DFT results

| compound | space group | system | method | remark | result | lab value |
|---|---|---|---|---|---|---|
| Co1 Cr1 F6 | R3̄ | - | DFT-HSE06 | - | largest atomic spin magnetic moment 3.311 Bohr magnetons | - |
| Al1 Co1 In1 Se4 | I4̄ | - | vdW-DF-cx+U | - | largest atomic spin magnetic moment 2.626 Bohr magnetons | - |
| double perovskite Ba₂MnMoO₆ | - | - | HSEsol | - | largest atomic spin magnetic moment 4.530 Bohr magnetons | ordered moment 3.87 μB (for Mn, in a non-collinear model, at 1.5 K, by neutron diffraction, on a powder) |
| Ba1 Ni1 O5 Yb2 | Immm | [001] axis strained uniaxially by -0.75% | DFT-r2SCAN | 4f moments left out | largest atomic spin magnetic moment 1.640 Bohr magnetons; energy difference ΔE with respect to the unstrained lattice 0.533 meV atom⁻¹; axial stress under uniaxial loading (tensile positive) -1.584 GPa | - |
| Au1 Mn1 O2 | R3̄m | - | DFT-HSE06 | - | largest atomic spin magnetic moment 4.028 Bohr magnetons | - |
| Cr1 Ga1 | Fd3̄m | constrained to the CrAl lattice | DFT-HSE06 | - | largest atomic spin magnetic moment 3.786 Bohr magnetons | - |
| TiMn2Pt | P4/mmm | spins parallel | DFT-r2SCAN | - | largest atomic spin magnetic moment 3.476 Bohr magnetons | - |
| La2NiHfO6 | R-3 | - | r²SCAN+rVV10 | not the ground state | largest atomic spin magnetic moment 1.687 Bohr magnetons | - |
| Sc4CoCu3 | P4/mmm | -2.4% biaxial strain in the (001) plane | DFT-HSE06 | doubtful | largest atomic spin magnetic moment 1.477 Bohr magnetons | - |
| Cl6 Ge1 Mn2 | C2/m | constrained to the Mn₂GeBr₆ lattice | DFT-r2SCAN | - | largest atomic spin magnetic moment 4.547 Bohr magnetons | - |
| Cl2 Cr1 F2 K1 | P4/mmm | constrained to the KTiF₂Cl₂ lattice | DFT-r2SCAN | - | largest atomic spin magnetic moment 2.867 Bohr magnetons | - |
| trirutile Ta₂VO₆ | - | under biaxial strain of +2% in the (100) plane, other dimensions fixed | r²SCANh | not the ground state | largest atomic spin magnetic moment 2.560 Bohr magnetons | - |
| Ba2 Ir1 O6 Zn1 | Fm3̄m | - | DFT-HSE06 | - | largest atomic spin magnetic moment 1.612 Bohr magnetons | - |
| Cu1 F6 Rh1 | C2/m | ordered, space group C2/m, 33% unlike pairs | r²SCAN+rVV10 | - | largest atomic spin magnetic moment 1.038 Bohr magnetons; total energy with respect to the C2/m configuration with 100% unlike-atom pairs 19.02 meV atom⁻¹ | - |
| C₁₀H₁₂Br₂CuN₄O₂ | P1̄ | P = 2 GPa | r²SCAN+D3(BJ) | - | largest atomic spin magnetic moment 0.555 Bohr magnetons | - |
| TiTe₂ (titanium ditelluride) | Pa3̄ | - | HSE06+D3(BJ) | - | largest atomic spin magnetic moment 1.457 Bohr magnetons | - |
| NiWO4 | P2/c | - | DFT-PBEsol | - | largest atomic spin magnetic moment 1.506 Bohr magnetons; median optical excitation energy 3.674 eV | ordered moment 2.25 μB (for Ni, by neutron diffraction, on a single crystal) |
| Ba1 C2 Ni1 O6 | R3̄m | - | LAK | not the ground state | largest atomic spin magnetic moment 1.761 Bohr magnetons | - |
| Fe1 Se2 Tl2 | Ibam | - | HLE16 | not the ground state | largest atomic spin magnetic moment 3.330 Bohr magnetons | - |
| As2 Mn1 O6 | P3̄1m | parallel spin configuration | DFT-r2SCAN | - | largest atomic spin magnetic moment 4.489 Bohr magnetons | - |
| Mg2ZnCoF8 | P-1 | +2.25% shear strain between [100] and [001] | DFT-r2SCAN | - | largest atomic spin magnetic moment 2.766 Bohr magnetons; energy difference ΔE with respect to the unstrained lattice 1.448 meV atom⁻¹; shear component of the stress tensor 1.828 GPa | - |
| GdCuF6 | R-3m | - | DFT-PBEsol | - | largest atomic spin magnetic moment 6.811 Bohr magnetons | - |
| Na3 O4 Pu1 | Fmmm | biaxial ε_∥ = +2.4%, (001) plane | DFT-r2SCAN | - | largest atomic spin magnetic moment 3.443 Bohr magnetons | - |
| Cr5 Rb1 S8 | C2/m | biaxial ε_∥ = +1.5%, (001) plane | PBEsol+SOC | - | largest atomic spin magnetic moment 2.934 Bohr magnetons; maximum absolute m_orb over all atomic sites 0.022 Bohr magnetons | - |